First-principles data

LDA+U predicts that the (100) surface of HfTiO4 in I-4m2 (7.8 Å film) has a CBM depth below vacuum of 3.80 eV.

r2SCAN gives Hg substituting for In in InGa3Al2N6 in P-4m2 (1 in 4) a substitution energy of 3.35 eV.

MACE-MPA-0 (machine-learned potential) gives HfZrSnGeO₈ in Pmmm a bulk modulus of 190 GPa.

SevenNet-l3i5 (machine-learned potential) predicts that tin incorporated on the aluminum sublattice (Sn_Al) (next to 8 Al and 4 Mo) in NbMoAl₆ in P4/mmm (1/24 substitution) has a substitution energy of 0.80 eV.

LDA gives scheelite-type RbTcO₄(001) surface in I4₁/a (13.1 Å thick film) a CBM depth below vacuum of 4.25 eV.

LDA gives FeB-type LaSi(001) surface in Pnma (8.9 Å thick film) a calculated E_gap of 0.00 eV. Experiment gives bulk LaSi (Pnma) a band gap of 0 eV (a metal, no gap).

LDA predicts that a freestanding sheet of SnGeS₂ in Pmc2₁ (3 monolayers) (remark: doubtful) has an IP of 5.22 eV.

HSEsol gives a freestanding sheet of MgAl₂H₈ in P3̄m1 (2 monolayers) a CBM depth below vacuum of 2.87 eV.

PBE gives InScO₃(100) surface in C2/m (11.6 Å thick film) a surface energy of 0.81 J/m^2.

r2SCAN+rVV10 predicts that titanium incorporated on the zirconium sublattice (Ti_Zr) in ZrPtGe in F4̄3m (1/8 substitution) (remark: doubtful: it includes the strain energy of another functional's geometry) has a substitution energy of 0.60 eV.

r2SCAN+D3(BJ)-ATM predicts that MnP-type PdGe has a calculated E_gap of 0.00 eV.

PBE gives indium incorporated on the zinc sublattice (In_Zn) in CuZnS₂ in P4̄m2 (25% In doping) (remark: doubtful) an electronic density of states near the Fermi level (within about 0.4 eV) of 0.543 states/eV per atom.